We ran MS2 on a neutral P vacancy in B6P in R-3m (28-atom cell, P-rich) (remark: doubtful: it includes the strain energy of another functional's geometry) and found that its defect formation enthalpy ΔHf is 7.0 eV.
We ran PBE on a B2 LuAu(110) slab (d_slab = 10.0 Å) and found that its average nearest-neighbor distance is 2.966 Å, its slab thickness between the outermost nuclei is 7.489 Å and its smallest interatomic separation is 2.932 Å.
When the (001) surface plane of SnS2 (tin(IV) sulfide) in Fd-3m, #227 (d_slab = 5.3 Å) is calculated with PBE, the CBM depth below vacuum is 4.8 eV. Experimentally, SnS2 (2H polytype, hexagonal layered, P-3m1) has an electron affinity of 4.16 eV (single crystal, (001) face, 300 K, IPES and XPS secondary electron cut-off).
When the neutral Si_Ta defect in TaSi4C5 in P3m1, #156 (40-atom supercell, referenced to the pure elements) is calculated with PBEsol, the defect formation enthalpy ΔHf is -0.5 eV.
When a Cs2TiBrICl4(100) slab in I4mm, #107 (d_slab = 7.4 Å) is calculated with PBE, the CBM depth below vacuum is 4.7 eV.
When a CaCO(100) slab in I4mm, #107 (d_slab = 7.2 Å) is calculated with PBE (remark: doubtful: it includes the strain energy of another functional's geometry), the specific surface energy is 0.4 J/m².
When HfZrO4 (HZO) in P21/m, #11 is calculated with PBEsol, the theoretical direct band gap is 4.271 eV.
We ran PBE on the Zr_Ti defect in HfTiSi2 in Pmc21, #26 (12.5% Zr substitution) and found that its DOS near EF (about ±0.4 eV) is 0.361 states/eV per atom.
When the (010) surface of Ta2O5 in Cmmm (6.6 Å film) is calculated with r²SCAN, the theoretical Eg is 2.4 eV. Experimentally, Ta2O5 (phase not stated) has a band gap of 4.0 eV (n-type).
We ran LDA on GaAlO3 in R3c, #161 and found that its a-axis length is 4.851 Å and its cell parameter along the c axis is 13.09 Å.
When a CdHg2Te3(010) slab in Imm2, #44 (d_slab = 13.8 Å) is calculated with PBEsol, the average nearest-neighbor distance is 2.780 Å, the slab thickness between the outermost nuclei is 11.95 Å and the smallest interatomic separation is 2.767 Å.
We ran SCAN on rock salt yttrium monosulfide in Fm-3m, #225 and found that its DOS near EF (about ±0.4 eV) is 0.456 states/eV per atom.